First-principles data

[MACE-MPA-0+D3(BJ) (machine-learned potential)] YSc3AlN5 in R3m (remark: without LO-TO splitting): highest zone-center phonon frequency = 668 cm⁻¹
[SevenNet-0 (machine-learned potential)] ScInGa2O6 in R3 (remark: without LO-TO splitting): highest zone-center phonon frequency = 613 cm⁻¹
[DFT-LDA] hexagonal WO3 in P6/mmm: volume = 14.9 Å³ per atom [measured: volume = 14.99 Å³/atom (diffraction)]
[WC] Zr2SSe2Te, 2D slab, in-plane εxx = εyy = +1% (remark: doubtful): density of states within about 0.2 eV of the Fermi level = 0.099 states/eV per atom